DFT results

Compound, Symmetry, measured, Method, Volume [Å³ per atom]
Li2PtSb, #216, -, DFT-LDA, 15.1
AuB4, #166, -, GGA-PBEsol, 8.6
RbAuTe, #194, volume 32.81 Å³/atom (diffraction), GGA-PBEsol, 32.9
HfZr2VN4, #156, -, N12, 10.7